[GGA-PBE] WSiGe [#123], m/n superlattice, m = 1, n = 1: mean density of states in a window of roughly ±0.4 eV centred on EF = 0.215 states/eV per atom, Hill-averaged shear modulus GH = 157.4 GPa, Young's modulus (Voigt–Reuss–Hill average) = 371.8 GPa, ν_VRH = 0.181, vL (polycrystal) = 6.109 km/s, vt (polycrystal) = 3.812 km/s
[GGA-PBEsol] Co2AgPd [P-6m2], 1 + 1 superlattice: enthalpy of formation = 0.3 eV atom⁻¹
[GGA-PBE] PdCo [#187]: V/N = 13 Å3/atom
[r²SCAN] ordered Si0.375Ge0.375Sn0.25 [#7], m/n superlattice, m = 2, n = 2: calculated density = 4.555 g/cc, average nearest-neighbor distance ⟨dNN⟩ = 2.456 Å, unit-cell edge length a = 6.783 Å, b = 8.187 Å, c = 7.084 Å, angle β between the conventional lattice vectors a and c = 90.00 deg
[DFT-LDA] MoSe2, sheet, two layers, parallel, Se over Se: ionisation energy = 5.4 eV
[GGA-PBE] TiAl [P-6m2], 1 + 1 superlattice: V/N = 17 Å3/atom
[GGA-PBEsol] HCdOBr [#186]: V/N = 16 Å3/atom
[PBE+D3(BJ)] NbS2, sheet: unit-cell edge length a = 3.311 Å, average nearest-neighbor distance ⟨dNN⟩ = 2.471 Å, thickness d from the bottommost to the topmost atom = 3.133 Å
[MACE-MPA-0 (machine-learned potential)] YInOSe [Pmm2]: V/N = 29 Å3/atom
[DFT-LDA] Heusler FeCo2Ge: largest single-site spin moment (m_max) = 2.696 μ_B
[GGA-PBE] Co2NiPtCu4 [P4mm], 2 + 2 superlattice: total magnetic moment per atom = 0.5 μ_B/atom
[GGA-PBEsol] SnCsBrICl [#123], m/n superlattice, m = 2, n = 2: V/N = 40 Å3/atom
[GGA-PBEsol] Ti2NbVSi3Pd [#25], m/n superlattice, m = 1, n = 1: enthalpy of formation = -0.5 eV atom⁻¹
[DFT-LDA] stannic sulfide, atomically thin sheet, bilayer, one layer rotated by 180°, S directly above S: ionisation energy = 6.9 eV
[GGA-PBEsol] NiCuFe2 [#123] (remark: doubtful: it includes the strain energy of another functional's geometry): enthalpy of formation = 0.1 eV atom⁻¹
[MACE-MPA-0 (machine-learned potential)] YCaRbTe3 [#63]: Hill-averaged shear modulus GH = 7.44 GPa, Young's modulus (Voigt–Reuss–Hill average) = 19.07 GPa, maximum zone-centre vibrational frequency of the computational cell = 227.2 cm^-1, ν_VRH = 0.281, vL (polycrystal) = 2.418 km/s, vt (polycrystal) = 1.335 km/s
[r²SCAN] InSbTe3, atomically thin sheet (remark: doubtful): ionisation energy = 4.9 eV
[DFT-LDA] yttrium oxide chloride [#129]: unit-cell edge length a = 3.828 Å, c = 6.484 Å, calculated density = 4.907 g/cc, average nearest-neighbor distance ⟨dNN⟩ = 2.458 Å, mean nearest-neighbour (NN) distance of yttrium for a coordination number of 4 = 2.212 Å; vs measured: a = 3.903, c = 6.597 Å (diffraction)
[GGA-PBE] germanium: calculated density = 5.058 g/cc, average nearest-neighbor distance ⟨dNN⟩ = 2.493 Å, unit-cell edge length a = 5.757 Å, mean nearest-neighbour (NN) distance of germanium for a coordination number of 4 = 2.493 Å; vs measured: density 5.327 g/cm³ (298 K, given as specific gravity), a = 5.66 Å (298 K)
[WC] ThPSe [P4/nmm] (remark: doubtful: the cells may differ in a second way, such as a distortion that only some of them made, so their differences needn't come from the stated change): mean density of states in a window of roughly ±0.4 eV centred on EF = 0.298 states/eV per atom
[GGA-PBE] PdNiPt2Ge4 [#6], m/n superlattice, m = 1, n = 1: mean density of states in a window of roughly ±0.4 eV centred on EF = 0.311 states/eV per atom
[r2SCAN+D3(BJ)] AsSbSe2Te, sheet (remark: doubtful): calculated lowest direct band-gap energy E_dir = 1.114 eV
[GGA-PBE] Cd2MgZnTe4 [I-4], 1 + 1 superlattice: me* = 0.10 m0
[PBE+D3] ordered In0.5Ga0.5Te, atomically thin sheet, bilayer, one layer rotated by 180°, Te directly above Te (remark: doubtful): ionisation energy = 5.2 eV